Simulation summary

Formula & Symmetry & System & Method & Theoretical E$_{gap}$ [eV] & lab value \\
\hline
tetragonal SrMnPdAs$_{2}$ (strontium manganese palladium arsenide) & I$\bar{4}$m2 & (100) face, 8.3 Å thick film & optB86b-vdW & 0.00 & - \\
orthorhombic ScTiIr intermetallic & Pnma & (100) face, 9.7 Å thick film & LDA & 0.00 & - \\
rhombohedral Zr$_{2}$GaC (zirconium gallium carbide) & R3m & (11$\bar{2}$0) face, 4.9 Å thick film & HSE06 & 0.00 & - \\
tetragonal Pt$_{2}$Pd intermetallic & I4/mmm & (110) face, 7.8 Å thick film & MS-B86bl & 0.00 & - \\
monoclinic MgAs$_{2}$P$_{2}$ & P2$_{1}$/c & - & r2SCANh & 0.88 & - \\
TiMnPtAl & F-43m & - & HSE06 & 1.11 & - \\
RhIn$_{2}$ intermetallic & - & (10$\bar{1}$0)-oriented film, about 13 Å thick, with gallium in place of the outermost indium & HSE12s & 0.00 & - \\
Mg$_{2}$Pd$_{4}$Sn$_{3}$ intermetallic & - & (001)-oriented film, ~9 Å thick ({0001} of the parent hexagonal lattice), outermost Sn replaced by Si & optB88-vdW & 0.00 & - \\
wolframite-type scandium orthotantalate & P2/c & (110) face, 3.7 Å thick film & HSE06 & 5.33 & - \\
orthorhombic Ga$_{2}$SiO$_{5}$ & Cmcm & - & GW (G0W0@HSE06) & 6.18 & - \\
tetragonal Y$_{5}$PtAu$_{4}$ intermetallic & P4/mmm & (110) face, 7.5 Å thick film & HSE06 & 0.00 & - \\
tetragonal CePdAl$_{3}$ & - & (100) face, 4.3 Å thick film & HSE06 & 0.00 & bulk CePdAl3 (alloy, I4mm): band gap 0 eV (metallic, no gap) \\
tetragonal Sr$_{2}$GaNbO$_{6}$ (strontium gallium niobium oxide) & I4/m & (100) face, 8.3 Å thick film & HSE06 & 4.37 & bulk Sr2GaNbO6 (I4/m): band gap 3.8 eV (powder, diffuse reflectance) \\
trigonal Pt$_{2}$Al$_{3}$ intermetallic & P$\bar{3}$m1 & (11$\bar{2}$0) face, 4.2 Å thick film & r²SCAN & 0.00 & - \\
SrLa5Au6 & Cmmm & - & HSE06 & 0.00 & - \\
SrMgBiI & R-3m & sheet, 2 layers & r2SCAN+D3(BJ) & 1.72 & - \\
Mo2SSeTe2 & Cm & sheet, 3 layers & LDA & 0.84 & - \\
cubic Rh$_{2}$NiGe (rhodium nickel germanide) & Fm$\bar{3}$m & (110) face, 8.3 Å thick film & HSE06 & 0.00 & - \\
hexagonal Y$_{3}$PtGa$_{3}$Sn$_{2}$ intermetallic & P$\bar{6}$2m & - & HSE06 & 0.00 & - \\
CsCaMnCl6 & C2 & (100) surface, 13.8 Å film & PBEsol & 0.59 & - \\
CoCuAl & I4mm & - & PBEsol & 0.00 & - \\
Sc4Zr5 & I4/mmm & (110) surface, 13.5 Å film & HISS & 0.00 & - \\
NiCu4 & - & (110) film, about 8 Å thick ({210} on the underlying cubic axes), with Ru for the outermost Cu & r²SCAN & 0.00 & - \\
rhombohedral HgGa$_{4}$As$_{4}$S & R3m & - & HSEsol & 0.99 & - \\
rhombohedral ordered Ta$_{1.5}$Nb$_{1.5}$Pt & R32 & (10$\bar{1}$0) face, 10.5 Å thick film & HSE06 & 0.00 & - \\
trigonal Pd$_{2}$AuAgSn$_{4}$ intermetallic & P$\bar{3}$m1 & (10$\bar{1}$0) face, 10.8 Å thick film & HSE06 & 0.00 & - \\
trigonal ordered In$_{0.5}$Al$_{0.5}$As & P3m1 & (11$\bar{2}$0) face, 8.3 Å thick film & PBEsol & 1.42 & - \\
KBH4 & P42/nmc & (001) surface, 6.5 Å film & HSE06 & 6.89 & - \\
BaNiF6 & R-3m & - & HISS+SOC & 5.05 & - \\
V2Rh3 & Immm & (010) surface, 7.1 Å film & HISS & 0.00 & - \\
trigonal Ti$_{2}$Ni$_{3}$Si$_{4}$ (titanium nickel silicide) & P$\bar{3}$m1 & (11$\bar{2}$0) face, 7.6 Å thick film & HSE12s & 0.00 & - \\
V2CuGa & P21/m & (001) surface, 8.3 Å film & HISS & 0.00 & - \\